[HSE06] InAl3P2Sb2 (R3m), +0.5% biaxial strain in the (0001) plane (remark: without LO-TO splitting): highest phonon wavenumber at q = 0 (without LO–TO splitting) = 436 cm^-1
[r²SCAN] monoclinic Li3H3ICl2Br3 (No. 8) (remark: doubtful): mh* (harmonic average over directions) = 0.972 m_e
[PBEsol] tetragonal Cu2ZnPbSe4 (No. 121) (remark: doubtful; metallic, and in good metals electrons carry most of the heat; the lattice part leaves out scattering by electrons, so may be too high): lattice thermal conductivity (κxx + κyy + κzz)/3 at 300 K = 5.492 W/m·K, in-plane (⊥ c) lattice thermal conductivity at 300 K = 5.729 W/m·K, phonon thermal conductivity along the c-axis at 300 K = 5.017 W/m·K, direction-averaged lattice contribution to the thermal conductivity at 300 K with every element isotopically pure = 5.539 W/m·K
[HSE06] monoclinic Mg2ZnSSeTe (No. 5): ρ = 3.744 g/cm³, mean nearest-neighbour distance = 2.506 Å, lattice constant a = 5.976 Å, unit-cell parameter b = 17.56 Å, lattice parameter c = 5.960 Å, conventional unit cell angle β = 90.11 deg
[vdW-DF] rhombohedral Ge3Si6C (No. 160): density of states within about 0.2 eV of the Fermi energy = 0.047 states/eV per atom
[EAM (force field)] MoCu2 (C2/c): lowest zone-centre optic mode frequency (negative when imaginary) = 86.44 cm^-1
[PBEsol] orthorhombic Al3PAs2 (No. 25): me* = 0.30 m_e
[HSE06] tetragonal MgZn4Se5 (No. 119), -1.5% biaxial strain in the (001) plane: calculated band gap = 2.6 eV
[HSE06] Ti2RhPtSi2 (P-6m2), on the lattice of Ti2RhPtGa2: calculated band gap = 0.0 eV
[HSE06+D3(BJ)] trigonal Hf2ZrSSe5 (No. 156), on the lattice of Hf2TiSSe5: calculated band gap = 0.5 eV
[r²SCAN] trigonal Si5C (No. 156), -0.8% biaxial strain in the (0001) plane: density of states within about 0.2 eV of the Fermi energy = 0.084 states/eV per atom, strain-induced change in total energy = 1.516 meV per atom, mean in-plane stress σ∥ (positive = tensile) = -1.721 GPa
[PBEsol+SOC] LuMn2O6 (P-31m): density of states within about 0.2 eV of the Fermi energy = 0.484 states/eV per atom, largest single-site spin moment (m_max) = 2.379 μB, magnitude of the largest atomic orbital magnetic moment = 0.024 μB
[HSE12+SOC] monoclinic PbSbTe3 (No. 11): calculated band gap = 0.0 eV
[r²SCAN] orthorhombic GaAlNSb (No. 26): ρ = 5.261 g/cm³, mean nearest-neighbour distance = 2.131 Å, lattice constant a = 3.685 Å, unit-cell parameter b = 6.575 Å, lattice parameter c = 6.057 Å, N-site bond length averaged over the 4 nearest neighbours = 1.998 Å
[HSE06] ferroelectric lithium tantalate (No. 161), -1.5% uniaxial strain along [0001]: calculated band gap = 4.9 eV [lab value: unstrained LiTaO3 (R3c): band gap 4.7 eV]
[MACE-MPA-0 (machine-learned potential)] ZnGeO3 (Amm2): mean atomic volume = 15 Å³/atom
[PET-OMat-S (machine-learned potential)] tetragonal Ag2Pd3Zn (No. 123): formation enthalpy = -0.3 eV per atom
[LC-ωPBE] tetragonal SrMg3S4 (No. 123): calculated band gap = 8.4 eV
[MACE-MPA-0 (machine-learned potential)] tetragonal Ca4BiS2Br (No. 139): K0 = 42 GPa
[HSE06] MgCd5Te6 (R3): calculated band gap = 1.8 eV
[MACE-MPA-0 (machine-learned potential)] Ti2AlCu (P4/mmm): mean atomic volume = 15 Å³/atom
[PBEsol] monoclinic HfTaPt10 (No. 12), -1% biaxial strain in the (001) plane (remark: doubtful): strain-induced change in total energy = 3.161 meV per atom
[HISS+SOC] orthorhombic LaNi2PC (No. 63), on the lattice of LaNi2PN: density of states within about 0.2 eV of the Fermi energy = 0.400 states/eV per atom
[LDA] rhombohedral SbInSe3 (No. 161) (remark: doubtful): me* = 0.51 m_e
[PBEsol] tetragonal HfZrAu8 (No. 83) (remark: without LO-TO splitting): highest phonon wavenumber at q = 0 (without LO–TO splitting) = 182 cm^-1
[r2SCAN+SOC] rhombohedral In4AlN2As3 (No. 160): formation enthalpy = -0.2 eV per atom
[HSE06] cubic ErMnCo4 (No. 216): density of states within about 0.2 eV of the Fermi energy = 0.337 states/eV per atom, spin polarisation of the electronic states near the Fermi level = -3.23 %, largest single-site spin moment (m_max) = 4.070 μB
[PBEsol] orthorhombic Ga3AsBi2 (No. 36): mean atomic volume = 28 Å³/atom
[PBEsol] monoclinic Al3InS6 (No. 8): formation enthalpy = -0.9 eV per atom
[HSE06] BaAu2TiTe4 (I222) (remark: without LO-TO splitting): highest phonon wavenumber at q = 0 (without LO–TO splitting) = 286 cm^-1
[HSE06+D3] solid hydrogen peroxide (HO) (P41212), at 4 GPa: mean atomic volume = 7 Å³/atom [lab value: HO (P41212) at ambient pressure: volume 8.24 Å³/atom (diffraction)]
[PBEsol] trigonal ScTi (No. 164), 2 + 2 superlattice (remark: doubtful): magnetic moment per atom = 0.1 μB/atom